Simulation summary

Compound; Symmetry; System; Method; Remark; Energy of formation [eV/atom]; lab value
Al3 N1 P2; No. 156; -; TPSS; doubtful: it includes the strain energy of another functional's geometry; -0.6; -
Hg3 S3 Se1 Zn1; No. 6; -; PET-MAD-S 1.6+D3(BJ) (machine-learned potential); -; -0.4; -
potassium thallium chloride KTlCl₂; No. 164; -; DFT-PBEsol; -; -1.5; -
In4P2AsSb; Cm; -; PET-OMAD-S (machine-learned potential); -; -0.1; -
rock-salt vanadium monohydride; No. 225; -; PET-OMat-S (machine-learned potential); -; -0.2; -
dyscrasite (Ag₃Sb); No. 25; -; DFT (LDA); -; 0.1; formation enthalpy 1.13 kJ/mol (powder, EMF of galvanic cells against temperature)
tin strontium hafnium oxide SnSrHf₂O₆; No. 38; -; DFT-PBEsol; doubtful: it includes the strain energy of another functional's geometry; -2.9; -
Ga2B3N3P2; Cm; -; DFT-r2SCAN; -; -0.4; -
yttrium niobium carbide YNbC₂; No. 166; -; DFT-PBEsol; -; -0.5; -
calcium lead zirconium oxide CaPbZr₂O₆; No. 25; -; r²SCAN+rVV10; -; -3.1; -
skutterudite NiSb₃; -; -; revPBE; -; -0.1; -
In2O3; Pnma; -; PBEsol+D3; doubtful: it includes the strain energy of another functional's geometry; -1.5; In2O3 (Ia-3): formation enthalpy -930.9 kJ/mol (298 K)
D022 TaPd3; I4/mmm; -; revTPSS; doubtful: it includes the strain energy of another functional's geometry; -0.5; formation enthalpy -144.4 kJ/mol (direct synthesis calorimetry at 1473 K)
Bi2 Cd1 Ge1; No. 115; -; PET-MAD-S 1.6 (machine-learned potential); -; 0.2; -
Al1 Ga1 N1 P1; No. 156; -; PET-OMAD-S (machine-learned potential); -; -0.4; -
S1 Se5 Ti2 Zr1; No. 156; -; SevenNet-l3i5 (machine-learned potential); doubtful: it includes the strain energy of another functional's geometry; -1.2; -
magnesium cadmium zinc oxide MgCdZn₄O₆; No. 8; -; DFT-PBEsol; -; -1.6; -
Hg1 S4 Se2 Zn5; No. 8; -; SevenNet-0+D3(BJ) (machine-learned potential); -; -0.7; -
N1 Pb1 Sb1 Sn1; No. 156; -; PET-OMat-S (machine-learned potential); -; 0.2; -
As1 Cu3 S1 Se3; No. 160; -; DFT-PBEsol; -; 0.0; -
Ge5 N8 Si1; No. 166; -; DFT-PBE; -; -0.2; -
hafnium dioxide (HfO₂); No. 137; -; LAK; -; -3.9; HfO2 (phase not stated): formation enthalpy -271 kcal/mol (298 K)
silver copper iodide AgCu₂I₃; No. 119; -; PET-OMat-S (machine-learned potential); -; -0.3; -
Zn2CrMn2O8; Pmn21; -; PBE+U; -; -1.9; -
Tl3ScF6; Fm-3m; -; SevenNet-l3i5 (machine-learned potential); -; -2.7; -
Br4 C1 Zn4; No. 139; -; DFT-PBE; -; 0.0; -
lead lanthanum aluminum oxide PbLaAl₂O₆; No. 155; -; DFT-PBE; doubtful: it includes the strain energy of another functional's geometry; -2.5; -
niobium titanium selenide Nb₃TiSe₈; No. 12; -; SevenNet-l3i5 (machine-learned potential); -; -0.7; -
Mn2Mo; P63/mmc; -; DFT-PBE; -; -0.1; -
Ge3 N8 Si3; No. 174; -; PET-OMat-S+D3(BJ) (machine-learned potential); -; -0.7; -
tantalum niobium tungsten carbide TaNb₂WC₂; No. 156; ordering with P3m1 symmetry, 30% of pairs unlike; PET-OMAD-S (machine-learned potential); -; -0.5; -
Dy-Ni-Sn compound DyNiSn; No. 62; -; DFT-PBE; -; -0.7; -